HSE06 hybrid DFT gives a neutral zinc vacancy (site 5 of 5) in Zn5Mg3S8 (Pm) (32-atom cell) a calculated maximum gap around the Fermi energy of 2.588 eV, a calculated HOMO-LUMO gap of 0.332 eV, a net spin magnetic moment per cell of 2 μ_B and a maximum site-projected spin moment of 0.359 μ_B. DFT (PBE) gives iron trigallide (P4_2/mnm) a formation energy per atom of -0.24 eV/atom. Experiment gives it a formation enthalpy of -99.2 kJ/mol (powder, 298 K, direct synthesis calorimetry). DFT (PBEsol) gives the (010) surface of NbWMoC3 (Amm2) (4.4 Å film) a work function φ of 4.19 eV. PBE+SOC predicts that a (001)-oriented B1 tin carbide surface (4.7 Å film) has a work function φ of 4.23 eV.